Li3InSiSe5 (#33) by HSE06 hybrid DFT -> calculated smallest valence-to-conduction band separation at the same k-point 3.08 eV, calculated band gap including spin-orbit coupling 2.99 eV
In4GeTe3Se (#205) by HSE06 hybrid DFT -> calculated smallest valence-to-conduction band separation at the same k-point 1.28 eV
Ni3V2O8 (#14) by HSE06 hybrid DFT -> calculated smallest valence-to-conduction band separation at the same k-point 4.18 eV, theoretical density 4.54 g/cm³, energy above the lowest-energy combination of other phases 45 meV atom⁻¹; vs experiment: Ni3V2O8 (Cmce): density = 4.86 g/cm³ (powder, X-ray density, X-ray and neutron diffraction); Ni3V2O8 (Kagome staircase, commensurate antiferromagnetic state, Cmce): band gap = 2.35 eV (single crystal, 1.6 K, optical absorption)
LiCuCdSiSe2S2 (C2) by HSE06 hybrid DFT -> calculated smallest valence-to-conduction band separation at the same k-point 2.45 eV, calculated band gap including spin-orbit coupling 2.42 eV
Gd3LuTi4O14 (#5) by HSE06 hybrid DFT -> calculated smallest valence-to-conduction band separation at the same k-point 4.64 eV
Si4O5(BO3)2 (P1) by HSE06 hybrid DFT -> calculated smallest valence-to-conduction band separation at the same k-point 7.83 eV
CeThO4 (P-3m1) by HSE06 hybrid DFT -> calculated smallest valence-to-conduction band separation at the same k-point 3.29 eV
TlSbO3 (#160) by HSE06 hybrid DFT -> calculated smallest valence-to-conduction band separation at the same k-point 2.17 eV
InNbBO3N (P3) by HSE06 hybrid DFT -> calculated smallest valence-to-conduction band separation at the same k-point 2.03 eV, calculated band gap including spin-orbit coupling 1.19 eV
CuBO2 (#70) by HSE06 hybrid DFT -> calculated smallest valence-to-conduction band separation at the same k-point 3.48 eV
KLa2Sb3O11 (#201) by r2SCAN meta-GGA -> calculated smallest valence-to-conduction band separation at the same k-point 1.55 eV
Sb4As2Se3 (C2/m) by HSE06 hybrid DFT -> calculated smallest valence-to-conduction band separation at the same k-point 0.10 eV, calculated band gap including spin-orbit coupling 0.00 eV
CaZr4O9 (#12) by HSE06 hybrid DFT -> calculated smallest valence-to-conduction band separation at the same k-point 3.46 eV, calculated band gap including spin-orbit coupling 3.46 eV
Ba8Bi3AsSe2 (#5) by HSEsol -> calculated smallest valence-to-conduction band separation at the same k-point 1.32 eV, theoretical density 6.10 g/cm³, energy above the lowest-energy combination of other phases 5 meV atom⁻¹
Rh4Zr3Te4 (#215) by HSE06 hybrid DFT -> calculated smallest valence-to-conduction band separation at the same k-point 1.57 eV
CsBa6Ru2Ir3O18 (#12) by HSE06 hybrid DFT -> calculated smallest valence-to-conduction band separation at the same k-point 0.68 eV
Tl2Zr2O7 (#227) by HSE06 hybrid DFT -> calculated smallest valence-to-conduction band separation at the same k-point 0.64 eV, calculated band gap including spin-orbit coupling 0.42 eV
Si2C2H (#164) by HSE06 hybrid DFT -> calculated smallest valence-to-conduction band separation at the same k-point 4.05 eV
Bi3ThGe5BO18 (#1) by r2SCANh -> calculated smallest valence-to-conduction band separation at the same k-point 4.30 eV, theoretical density 6.40 g/cm³
K2Zn(N3)N (#55) by r2SCAN+rVV10 -> calculated smallest valence-to-conduction band separation at the same k-point 1.46 eV
ordered Ba0.75Sr0.25F2 (#139) by HSE06 hybrid DFT -> calculated smallest valence-to-conduction band separation at the same k-point 8.83 eV
Nd2Si3O9 (#193) by HSE06 hybrid DFT (remark: 4f levels left out) -> calculated smallest valence-to-conduction band separation at the same k-point 6.39 eV
K3GaWN4 (#52) by DFT (PBEsol) -> calculated smallest valence-to-conduction band separation at the same k-point 1.83 eV
SrIn2S4 (Cccm) by HSE06 hybrid DFT -> calculated smallest valence-to-conduction band separation at the same k-point 3.29 eV, calculated band gap including spin-orbit coupling 3.24 eV